crystal, symmetry, system, functional, remark, result, measured
Al₂NP, P3m1, -, PBE, -, lowest optical phonon at the zone centre (negative if imaginary) 64.37 cm⁻¹, -
ScInN₂, P3m1, -, r²SCAN, -, hole mass (harmonic mean over directions) 0.430 m_e, -
CrNiB₈, C2/m, -, PET-OMat-S (machine-learned potential), -, lowest optical phonon at the zone centre (negative if imaginary) 165.7 cm⁻¹, -
GaAl₂BN₄, P1, -, PBE, "doubtful: the cells may differ in a second way, such as a distortion that only some of them made, so their differences needn't come from the stated change", energy of formation -0.9 eV/atom, -
HfSnS4, P-3m1, -, GW (G₀W₀@LDA), -, calculated smallest direct gap 2.529 eV, -
SrLuAl₄Ge₄, P2/m, -, PET-MAD-S 1.6 (machine-learned potential), -, lowest optical phonon at the zone centre (negative if imaginary) 75.39 cm⁻¹, -
MgZnO₂, Fd-3m, -, PBEsol, -, volume 10 Å³/atom, -
ZrVRuSi2, I-4m2, -, SevenNet-0 (machine-learned potential), -, volume 15 Å³/atom, -
PbGeCO, R3m, -, PBEsol, -, energy of formation 0.3 eV/atom, -
CoPt₂NiAl₄, Amm2, -, PBE, -, density of states within about 0.2 eV of the Fermi level 0.450 states/eV per atom, -
LaPt₃B, P6/mmm, -1.6% (0001) biaxial strain, r²SCAN, -, lattice constant a 5.364 Å; lattice constant c 6.990 Å; density 14.01 g/cm³; mean distance to the nearest neighbour 2.420 Å; shortest distance from Pt to its first shell of neighbours 2.227 Å; longest distance from Pt to its first shell of neighbours 2.227 Å, -
trigonal Cs3Sb2Br9, P-3m1, +1% uniaxial strain along [1-100], MACE-MPA-0+D3(BJ) (machine-learned potential), without LO-TO splitting, top optical phonon 213 cm-1, "unstrained Cs3Sb2Br9 (trigonal layered halide perovskite, P-3m1): highest zone-centre phonon 210.9 cm⁻¹ (powder, Raman scattering)"
VGaO₂F₂, C2/c, -, PBE+U, -, energy of formation -2.6 eV/atom, -
HfSeTe, -, "2D slab, in-plane strain: +3%, biaxial", r²SCAN, -, calculated band gap 0.7 eV, -
MnCoFe₆, Pmm2, under an applied pressure of 4 GPa, PBEsol, -, longest distance from Mn to its first shell of neighbours 2.441 Å; change in volume -1.210 %, -
titania-II, -, -, LAK, -, volume 10 Å³/atom, TiO2 (P42/mnm): volume 10.40 Å³/atom (diffraction)